Simulation summary

* TaAuCuZn in F-43m, #216: DFT (r2SCAN) enthalpy of formation 0.06 eV/atom
* Ti3AuZn2 in P4mm, #99: DFT (r2SCAN) enthalpy of formation -0.27 eV/atom
* Nb3Ru4Cu in I4/mmm, #139: vdW-DF-cx (remark: doubtful: it includes the strain energy of another functional's geometry) enthalpy of formation -0.21 eV/atom
* SrCuGe2 in R-3m: hybrid DFT (HSE06) (remark: doubtful: it includes the strain energy of another functional's geometry) enthalpy of formation -0.32 eV/atom
* Sc2O2Te in P-3m1, #164: RPA@r2SCAN (remark: doubtful: it includes the strain energy of another functional's geometry) enthalpy of formation -2.92 eV/atom
* La6Tl4AlGa in C2/m, #12: hybrid DFT (HSE06) enthalpy of formation -0.53 eV/atom
* Ta2WNb2 in I4mm, #107: DFT-PBEsol enthalpy of formation -0.03 eV/atom
* SbRh3 in Pm-3m: DFT (r2SCAN) enthalpy of formation -0.27 eV/atom
* scheelite calcium tungstate: WC enthalpy of formation -2.79 eV/atom [measured: formation enthalpy = -387 kcal/mol, or -2.8 eV/atom (298 K)]
* TaSn in P6/mmm, #191: hybrid DFT (HSE06) (remark: doubtful: it includes the strain energy of another functional's geometry) enthalpy of formation -0.02 eV/atom
* CuAgSn2N2O2 in Pm, #6: MACE-MPA-0 (machine-learned potential) enthalpy of formation -0.38 eV/atom
* Ni2CuAl in P4/mmm, #123: SOGGA11 enthalpy of formation -0.38 eV/atom [measured: Ni2CuAl (alloy, Pm-3m): formation enthalpy = -155.6 kJ/mol (high-temperature direct reaction calorimetry)]
* CdHg2Te3 in P3m1, #156: WC (remark: doubtful: it includes the strain energy of another functional's geometry) enthalpy of formation -0.23 eV/atom
* NaCu2 in Fd-3m, #227: r2SCAN+SOC enthalpy of formation 0.13 eV/atom
* Cd2Sn4Se5Te in P3m1, #156: DFT (LDA) enthalpy of formation -0.36 eV/atom
* K3RbCl4 in Cmmm, #65: DFT (LDA) (remark: doubtful: it includes the strain energy of another functional's geometry) enthalpy of formation -2.10 eV/atom
* Ti3Ir2PtAl3 in P-62m, #189: SevenNet-l3i5 (machine-learned potential) enthalpy of formation -0.93 eV/atom
* Zr2MoAu in Fm-3m: BEEF-vdW enthalpy of formation -0.23 eV/atom
* Pt3Zn2Sb in P-3m1, #164: SevenNet-l3i5 (machine-learned potential) enthalpy of formation -0.34 eV/atom
* L12 PtCu3: RPA@r2SCAN enthalpy of formation -0.17 eV/atom [measured: formation enthalpy = -43.2 kJ/mol, or -0.112 eV per atom]
* RuPd3 in Pm-3m, #221: PET-OMat-S (machine-learned potential) enthalpy of formation 0.20 eV/atom
* TiRu3 in Pm-3m: DFT-PBEsol enthalpy of formation -0.18 eV/atom
* AgAu2PS4 in I-42m: DFT (r2SCAN) enthalpy of formation -0.09 eV/atom
* NaAuPbSe2 in P2/c, #13: DFT (r2SCAN) enthalpy of formation -0.69 eV/atom